Computed values

Crystal  Symmetry  Case  Theory  Remark  Formation energy [eV atom⁻¹]  measured
beta-Si₃N₄  -  -  vdW-DF-cx  doubtful: it includes the strain energy of another functional's geometry  -1.3  formation enthalpy = -828 kJ/mol, or -1.226 eV/atom (powder, 298.15 K, fluorine combustion calorimetry)
AlTaCo₆  P4/mmm  -  SevenNet-l3i5 (machine-learned potential)  -  -0.3  -
ordered AlP₀.₈As₀.₂  R3m  -  DFT-LDA  -  -0.6  -
Li₂SiO₃  Cmc2₁  -  DFT (PBE)  doubtful: it includes the strain energy of another functional's geometry  -2.5  formation enthalpy = -1649.5 kJ/mol (orthorhombic, 298.15 K)
PtNi3Al4  P4/mmm  -  DFT (r2SCAN)  -  -0.8  -
ordered Al₀.₅In₁.₅O₃  R3  -  LAK  doubtful: it includes the strain energy of another functional's geometry  -2.3  -
Zr₂Cr₂WRe  C2/m  -  DFT (PBEsol)  -  -0.2  -
ScInSi2O7  C2/c  -  DFT (PBEsol)  -  -2.7  -
V₂O₅  Pmm2  -  DFT (PBEsol)  -  -2.2  V2O5 (Pmmn): formation enthalpy = -1562 kJ/mol (298 K)
Ga₂O₂Se  I4/mmm  -  PW91  doubtful: it includes the strain energy of another functional's geometry  -0.9  -
TiPtS2Se2  P2/m  -  rev-vdW-DF2  doubtful: it includes the strain energy of another functional's geometry  -0.8  -
ZnHgSeTe  P3m1  -  DFT (r2SCAN)  -  -0.4  -
W₄As₃Te₂Br₃  Pm  -  optB86b-vdW  doubtful: it includes the strain energy of another functional's geometry  0.0  -
MoCrSe6  Fm-3m  -  DFT-LDA  doubtful: it includes the strain energy of another functional's geometry  0.3  -
InGaSe₂Te  R3m  -  MACE-MPA-0 (machine-learned potential)  doubtful: it includes the strain energy of another functional's geometry  -0.4  -
Pd₃Co₃Si₂Ge  Pm  -  MACE-MPA-0 (machine-learned potential)  -  -0.4  -
NiCuSn₂  P-6m2  -  PET-OMat-S (machine-learned potential)  -  -0.1  -
Si₃Sb₄  I-43d  -  DFT (PBEsol)  doubtful: it includes the strain energy of another functional's geometry  0.3  -
AuAg₂Sb₃  Amm2  -  DFT-LDA  -  0.2  -
Ta₄WHfC₆  P3m1  -  DFT (PBEsol)  doubtful: it includes the strain energy of another functional's geometry  -0.6  -
2H-SiC  P63mc  started as wurtzite  SevenNet-l3i5 (machine-learned potential)  -  -0.3  SiC (phase not stated): formation enthalpy = -66.2 kJ/mol (298 K)
SrAsFeMnO6  R3  -  DFT (PBE)  -  -1.7  -
zinc-blende SrO  -  -  DFT (PBEsol)  -  -2.6  SrO (Fm-3m): formation enthalpy = -592 kJ/mol (298 K, Kubaschewski thermochemical tables)
fluorite-type TiH₂  -  -  rSCAN  -  -0.6  formation enthalpy = -144 kJ/mol (cubic, 298 K)